Computed values

[SevenNet-l3i5+D3(BJ) (machine-learned potential)] strontium aluminum hafnium oxide SrAl6HfO12 [C2], +0.75% equibiaxial strain in (001): average volume per atom = 12.1 Å³ per atom
[DFT (PBE)] ordered Ge0.5Sn2.5N4 [Pm], +2% equibiaxial strain in (001): average volume per atom = 16.6 Å³ per atom
[rev-vdW-DF2] lithium copper ruthenium sulfide LiCu3Ru2S6 [C2/m]: average volume per atom = 18.8 Å³ per atom
[DFT-LDA] hexagonal vanadium disilicide, -4.5% equibiaxial strain in (10-10): average volume per atom = 11.3 Å³ per atom; vs observed: unstrained VSi2 (P6422): volume = 12.82 Å³/atom (diffraction)
[DFT (PBE)] PdPt2 [P-3m1]: average volume per atom = 15.5 Å³ per atom
[MEAM (force field)] intermetallic CrFe4 [C2/m], uniaxial strain ∥ [001]: +2.4%: average volume per atom = 11.9 Å³ per atom
[DFT (PBE)] LaInV2O8 [I-4m2]: average volume per atom = 14.2 Å³ per atom
[EAM (force field)] L1₁-ordered PtCu: average volume per atom = 12.8 Å³ per atom
[MACE-MPA-0 (machine-learned potential)] CoNiGeSi [Pm]: average volume per atom = 12.6 Å³ per atom
[PET-OMAD-S (machine-learned potential)] orthorhombic platinum silicide [Pnma], P = 1.5 GPa: average volume per atom = 14.8 Å³ per atom; vs observed: PtSi (Pnma) at ambient pressure: volume = 14.95 Å³/atom (diffraction)
[PET-OMat-S (machine-learned potential)] B2 cobalt monosilicide: average volume per atom = 10.8 Å³ per atom
[MACE-MPA-0 (machine-learned potential)] copper lead phosphide Cu4PbP10 [R3m]: average volume per atom = 18.7 Å³ per atom
[r2SCAN meta-GGA] intermetallic Nb2CuAl [Pmmm]: average volume per atom = 15.7 Å³ per atom
[MACE-MPA-0 (machine-learned potential)] iron nickel boride FeNiB2 [Amm2], uniaxial strain ∥ [010]: -2%: average volume per atom = 7.8 Å³ per atom
[DFT (PBE)] Pb2HfNbO6 [P4/mmm]: average volume per atom = 14.1 Å³ per atom
[DFT (PBE)] scandium yttrium aluminum nitride Sc4YAlN6 [C2/m]: average volume per atom = 11.6 Å³ per atom
[r2SCAN meta-GGA] Tl2As2SnS6 [P-3]: average volume per atom = 25.9 Å³ per atom; vs observed: volume = 25.17 Å³/atom (diffraction)
[optB88-vdW] lithium silver oxide LiAgO [C2/c], P = 2.5 GPa: average volume per atom = 13.0 Å³ per atom
[DFT (PBE)] rhenium molybdenum oxide ReMoO6 [P4/nmm], -1.5% equibiaxial strain in (001): average volume per atom = 13.6 Å³ per atom
[DFT (PBEsol)] In3Ga2Sb3As2 [Imm2]: average volume per atom = 29.5 Å³ per atom
[DFT (PBE)] cubic lead titanate [Pm-3m]: average volume per atom = 12.5 Å³ per atom; vs observed: PbTiO3 (P4mm): volume = 12.68 Å³/atom (298 K, diffraction)
[PET-OMat-S (machine-learned potential)] AuAg3 [Pmmn], +2.4% uniaxial strain along [010]: average volume per atom = 18.0 Å³ per atom
[rigid-ion Morse (force field)] theta-Al2O3 [C2/m], -1.6% biaxial strain in the (001) plane: average volume per atom = 8.8 Å³ per atom; vs observed: unstrained Al2O3 (C2/m): volume = 9.37 Å³/atom (diffraction)
[r2SCAN meta-GGA] hafnium titanium molybdenum nitride HfTi2Mo3N6 [P3m1], +0.8% equibiaxial strain in (0001): average volume per atom = 10.3 Å³ per atom